DFT results

At the LDA level, sulphur (Cmme, no. 67) (under 2 GPa pressure) shows a volume of 20.0 Å³/atom. As measured, S (Fddd) at ambient pressure has a volume of 25.78 Å³/atom (diffraction).
At the HSE06 level, Li2AuAs (P63/mmc) (remark: without LO-TO splitting) shows a highest zone-center phonon of 420 cm-1.